Crystal & Symmetry & Case & measured & Theory & Remark & Average volume per atom [Å³ per atom] \\
\hline
rutile-type tantalum dioxide & - & +0.5% equibiaxial strain in (001) & unstrained TaO2 (I41/a): volume 11.31 Å³/atom (diffraction) & PET-MAD-S 1.6 (machine-learned potential) & - & 11.7 \\
rutile-type copper(II) fluoride & P4$_{2}$/mnm & +2.4% equibiaxial strain in (001) & unstrained CuF2 (P21/c): volume 11.57 Å³/atom (diffraction) & PBEsol & - & 11.4 \\
BiFeO3 & R3c & - & volume 12.47 Å³/atom (295 K, diffraction) & PBEsol & not the ground state & 11.5 \\
tetragonal Au$_{2}$Mn & I4/mmm & -1.5% equibiaxial strain in (001) & - & PBEsol & - & 16.1 \\
SnSi2 & Fm-3m & - & - & PBEsol & - & 22.6 \\
tetragonal SnHfSr$_{2}$O$_{6}$ & P4/mmm & - & - & SevenNet-0 (machine-learned potential) & - & 14.1 \\
SiO2 & Cc & - & volume 14.65 Å³/atom (diffraction) & BKS (force field) & doubtful: it relaxed to a cell whose proportions differ from the given one's by over 8% & 14.6 \\
alpha-germanium telluride & - & +1.5% equibiaxial strain in (0001) & unstrained GeTe (Fm-3m): volume 27.27 Å³/atom (diffraction) & PBEsol & - & 26.6 \\
trigonal Al$_{3}$Pt$_{2}$ & P$\bar{3}$m1 & - & - & PBEsol & - & 15.9 \\
zinc-blende titanium carbide & F$\bar{4}$3m & - & TiC (Fm-3m): volume 10.13 Å³/atom (diffraction) & PBE & - & 13.2 \\
rhombohedral ZnSiO$_{3}$ (zinc metasilicate) & R32 & +3.6% [0001] uniaxial strain & unstrained ZnSiO3 (C2/c): volume 11.05 Å³/atom (diffraction) & PBE & - & 9.4 \\
monoclinic ordered SnS$_{0.6}$Se$_{1.4}$ & Cm & - & - & PBE+D3(BJ) & - & 24.7 \\